Calculated properties

| Formula | Space group | Case | Functional | Result | measured |
|---|---|---|---|---|---|
| wurtzite AlAs | P63mc | - | PET-OMat-S (machine-learned potential) | shear modulus (Hill average) 40.36 GPa; Young's modulus (Hill average) 100.8 GPa; elastic constant C11 126.2 GPa; elastic constant C12 45.29 GPa; elastic constant C13 30.14 GPa; elastic constant C33 139.3 GPa | AlAs (F-43m): shear modulus = 42.4 GPa, Young's modulus = 116 GPa |
| ScSbSe₂Te | R3m | - | PBE+D3(BJ) | shear modulus (Hill average) 26.30 GPa; Young's modulus (Hill average) 64.87 GPa; elastic constant C11 85.73 GPa; elastic constant C12 24.07 GPa; elastic constant C13 22.58 GPa | - |
| Si₃Ge₇ | Cm | - | GFN1-xTB (tight binding) | shear modulus (Hill average) 37.02 GPa; Young's modulus (Hill average) 95.27 GPa; Poisson's ratio (Hill average) 0.287; Vickers hardness (empirical estimate) 5.590 GPa; longitudinal speed of sound in a polycrystal 5.444 km/s; transverse speed of sound in a polycrystal 2.977 km/s | - |
| Hf₂SiN₃ | C2/m | - | PET-OMat-S (machine-learned potential) | shear modulus (Hill average) 145.1 GPa; Young's modulus (Hill average) 361.2 GPa; Poisson's ratio (Hill average) 0.244; longitudinal speed of sound in a polycrystal 6.200 km/s; transverse speed of sound in a polycrystal 3.606 km/s; elastic Debye temperature 542.4 K | - |
| SiNbN₂ | P3m1 | - | MACE-MPA-0 (machine-learned potential) | shear modulus (Hill average) 101.6 GPa; Young's modulus (Hill average) 265.9 GPa; elastic constant C11 403.0 GPa; elastic constant C12 191.2 GPa; elastic constant C13 139.3 GPa; elastic constant C33 351.1 GPa | - |
| TiCrC | P3m1 | - | SevenNet-0 (machine-learned potential) | shear modulus (Hill average) 81.59 GPa; Young's modulus (Hill average) 201.3 GPa; elastic constant C11 263.7 GPa; elastic constant C12 51.23 GPa; elastic constant C13 67.78 GPa; elastic constant C33 232.7 GPa | - |
| 6H-germanium carbide | P6₃mc | P63mc starting geometry (form 1) | DFT (PBEsol) | shear modulus (Hill average) 152.3 GPa; Young's modulus (Hill average) 358.8 GPa; energy relative to the P3m1 structure -0.85 meV/atom; Poisson's ratio (Hill average) 0.178; Vickers hardness (empirical estimate) 23.00 GPa | - |
| NaC (disodium acetylide) | I4₁/acd | - | DFT (PBEsol) | shear modulus (Hill average) 15.69 GPa; Young's modulus (Hill average) 40.27 GPa; elastic constant C11 50.10 GPa; elastic constant C12 26.87 GPa; elastic constant C13 17.10 GPa | - |
| Ta₆HfSiC₄ | P-6m2 | - | MACE-MPA-0 (machine-learned potential) | shear modulus (Hill average) 82.95 GPa; Young's modulus (Hill average) 225.1 GPa; elastic constant C11 407.4 GPa; elastic constant C12 198.9 GPa; elastic constant C13 191.8 GPa; elastic constant C33 381.1 GPa | - |
| InAlO₃ (indium aluminum oxide) | R-3c | - | DFT (PBE) | shear modulus (Hill average) 71.92 GPa; Young's modulus (Hill average) 190.5 GPa; elastic constant C11 310.7 GPa; elastic constant C12 209.0 GPa; elastic constant C13 83.63 GPa | - |
| damiaoite (PtIn₂) | - | - | PET-MAD-S 1.6 (machine-learned potential) | shear modulus (Hill average) 21.99 GPa; Young's modulus (Hill average) 60.91 GPa; elastic constant C11 119.1 GPa; elastic constant C12 72.97 GPa; elastic constant C44 21.30 GPa | - |
| hcp gold | P6₃/mmc | - | MACE-MPA-0 (machine-learned potential) | shear modulus (Hill average) 23.01 GPa; Young's modulus (Hill average) 65.35 GPa; energy relative to the fcc structure 6.75 meV/atom; Poisson's ratio (Hill average) 0.420; longitudinal speed of sound in a polycrystal 3.039 km/s; transverse speed of sound in a polycrystal 1.128 km/s | Au (Fm-3m): shear modulus = 27 GPa, longitudinal speed of sound = 3240 m/s, or 3.24 km/s (293 K, hard-drawn); Au (cubic, Fm-3m): Poisson's ratio = 0.4269 (298 K); Au (fcc, Fm-3m): Young's modulus = 80 GPa (293 K), transverse speed of sound = 1190 m/s |